Simulation summary

Experiment gives LaAlO3 (Pm-3m) a volume of 11.11 Å³/atom (diffraction). Calculations on cubic perovskite lanthanum aluminate with MACE-MPA-0+D3(BJ) (machine-learned potential) yield a V/N of 10.9 Å³ per atom.